{"compound": "RbCuO", "space_group": "I4/mmm", "experiment": "volume = 22.04 Å³/atom (diffraction)", "method": "r²SCAN+U", "V/N [Å³/atom]": 22}
{"compound": "Ge2O6Sn", "space_group": "P-31m", "method": "r2SCAN", "bulk modulus K [GPa]": 232}
{"compound": "Sc5HfIr12Al6", "space_group": "P-3m1", "method": "r2SCAN", "V/N [Å³/atom]": 15}
{"compound": "N8TiZn4Zr3", "space_group": "P3m1", "method": "PBEsol", "V/N [Å³/atom]": 12}
{"compound": "B3 aluminum antimonide", "experiment": "thermal conductivity = 60 W/(m K) (298 K, undoped)", "method": "Boltzmann equation in r²SCAN+rVV10", "r2SCAN BTE coherent share of κ_lat at room temperature [%]": 1.00, "κ_ph anisotropy ratio (max/min, 300 K, r2SCAN-BTE)": 1.00, "minimum over directions of the lattice thermal conductivity κ_l at room temperature from r2SCAN Boltzmann transport [W/(m K)]": 56.30, "average phonon broadening relative to mode frequency at room temperature from the BTE with the r2SCAN functional [%]": 0.20, "r2SCAN BTE lattice thermal conductivity at room temperature, averaged over x, y and z [W/(m K)]": 56.30}
{"compound": "LaO5Tc", "space_group": "I41/amd", "method": "r²SCAN with independent particles and HSE06's gap", "Abbe's number": 9.8, "spread in the absorption edge across light polarizations [eV]": 0.06, "independent-particle electronic dielectric constant": 4.30, "maximum theoretical power conversion efficiency (PCE) of a solar absorber layer 500 nm thick [%]": 2.7, "α(589 nm) [per μm]": 0.00}
{"compound": "SrAg2Si2", "space_group": "I4/mmm", "method": "r2SCAN", "magnetization M [μB per atom]": 0.0}
{"compound": "AsMgNTh", "space_group": "R-3m", "method": "r2SCAN", "bulk modulus K [GPa]": 93}
{"compound": "BiGaO3", "space_group": "R3c", "method": "r2SCAN", "static relative permittivity": 38}
{"compound": "GeNbTe", "space_group": "P4/nmm", "method": "r²SCAN+rVV10", "crystallographic density D_x [g/cm³]": 7.41, "energy relative to competing phases [meV per atom]": 59, "E_coh per atom [eV atom⁻¹]": 4.88, "DOS(E_F) [per eV per atom]": 0.48}
{"compound": "CdZnSe2", "space_group": "I-42d", "method": "r²SCAN+rVV10", "G [GPa]": 21, "modulus of elasticity in tension [GPa]": 56}
{"compound": "ZnNiPt2O6", "space_group": "Cmmm", "method": "r²SCAN+U", "ΔE_f [eV atom⁻¹]": -1.0}
{"compound": "Cu2NiO4Zn", "space_group": "P2/c", "method": "HSE06", "highest Γ-point phonon frequency without LO–TO splitting (HSE06) [1/cm]": 605, "band strength A of the most intense infrared absorption with the HSE06 hybrid functional [km/mol per formula unit]": 1603, "total IR intensity per unit volume (HSE06) [km/mol per Å³]": 56.01, "fraction of the total IR intensity in the strongest line (HSE06) [%]": 37, "HSE06 frequency of the most intense IR mode [1/cm]": 437}
{"compound": "CuGaGeTe4", "space_group": "I-4", "method": "HSE06", "ΔE_f [eV atom⁻¹]": -0.3}
{"compound": "BaC3F", "space_group": "P-3m1", "method": "r²SCAN, for the best-conducting or the mean polarisation", "lowest plasmon resonance energy (max-conductivity or avg. polarization) [eV]": 3.11}
{"compound": "BC3CaSc2", "space_group": "Cmcm", "method": "r2SCAN", "magnetization M [μB per atom]": 0.0}